{"formula": "In2PAs", "sg": "I212121", "case": "Hg substituting for In (site 2 of 3), 1 in 16", "xc": "r²SCAN", "remark": "doubtful", "net μ_spin per cell [μB]": 0.228, "largest local spin magnetic moment μ_spin [μB]": 0.054}
{"formula": "HfZn3Ga3", "sg": "R-3m", "case": "Sn substituting for Ga, 1 in 12", "xc": "r²SCAN", "cell length a [angstrom]": 5.537, "unit-cell edge length c [angstrom]": 14.21, "⟨dNN⟩ (dopant site, 10-fold coordination) [angstrom]": 2.875, "ΔV_atom/V_atom [%]": 1.399}
{"formula": "ZnMgO₂", "sg": "Pmc2₁", "case": "(010) facet, film 16.8 angstroms in thickness", "expt.": "ZnMgO2 (alloy, P63mc): band gap = 4.5 eV (film)", "xc": "HSE06@PBE", "theoretical energy gap [eV]": 3.45}
{"formula": "Ga₇Te₁₀", "sg": "R32", "case": "Co substitutional on Te (site 2 of 5), 1 of 20 replaced", "xc": "HISS", "theoretical widest gap in the density of states around EF [eV]": 1.041, "theoretical occupied-unoccupied gap [eV]": 1.041, "net μ_spin per cell [μB]": 1, "largest local spin magnetic moment μ_spin [μB]": 1.578}
{"formula": "PtRu₂Sc₃", "case": "(101)-oriented slab, slab thickness ca. 12 Å, Miller indices {310} in the underlying cubic lattice, Fe substitution at the outermost Ru positions", "xc": "HSE06", "work function [eV]": 3.19}
{"formula": "Au₆Ca₂Sb", "case": "(101̄0)-oriented slab, ~11 Å thick, indexed on the ordered crystal's axes, outermost Au replaced by Pt", "xc": "HSE06", "theoretical energy gap [eV]": 0.00}
{"formula": "HfIrAl2", "sg": "Cmcm", "xc": "rMS-RPBEl", "remark": "doubtful: it includes the strain energy of another functional's geometry", "heat of formation [eV/atom]": -0.77}
{"formula": "Zr4PtAg", "sg": "P4/mmm", "case": "neutral Pt-on-Ag antisite, 24-atom cell", "xc": "r2SCAN+SOC", "density of states N(E) averaged over approximately EF ± 0.4 eV [states/eV per atom]": 0.623}
{"formula": "Ni8Al", "sg": "I4/mmm", "xc": "EAM (force field)", "remark": "without LO-TO splitting", "maximum zone-center phonon frequency (no LO-TO splitting) [cm⁻¹]": 344}
{"formula": "InPdCa₂", "sg": "P4/mmm", "case": "(110) facet, film 9.9 angstroms in thickness", "xc": "r2SCAN+SOC", "surface formation energy [J/m²]": 0.69}
{"formula": "GaIn₄P₃Sb₂", "sg": "I4̄m2", "case": "neutral Sb antisite on the P site (next to 4 In), 30-atom host supercell, chemical potentials taken from the elemental phases", "xc": "r²SCAN", "formation enthalpy [eV]": 0.31}
{"formula": "SrBa₃", "sg": "P6̄m2", "xc": "GGA-PBEsol", "V/N [Å³ per atom]": 56.4}
{"formula": "SnGe5Se5Te", "sg": "P3m1", "case": "neutral Te vacancy, 48-atom cell", "xc": "HSE06", "theoretical widest gap in the density of states around EF [eV]": 0.389, "theoretical occupied-unoccupied gap [eV]": 0.389}
{"formula": "beta-SbO2", "sg": "C2/c", "case": "(001) surface, 9.1 Å film", "xc": "GGA-PBEsol", "average nearest-neighbor distance ⟨dNN⟩ [angstrom]": 1.977, "film thickness t from the outermost nuclear positions [angstrom]": 8.908, "shortest nearest-neighbor distance [angstrom]": 1.933}
{"formula": "Al₉Pd₂Ba", "sg": "P6/mmm", "case": "Pt substitutional on Pd, 1 of 4 replaced", "xc": "r²SCAN", "cell length a [angstrom]": 8.144, "unit-cell edge length c [angstrom]": 4.072, "⟨dNN⟩ (dopant site, 3-fold coordination) [angstrom]": 2.365, "ΔV_atom/V_atom [%]": 0.184}
{"formula": "Ba2SrIn", "sg": "P4mm", "case": "neutral C interstitial, 32-atom cell, from the pure elements", "xc": "GGA-PBEsol", "formation enthalpy [eV]": 1.18}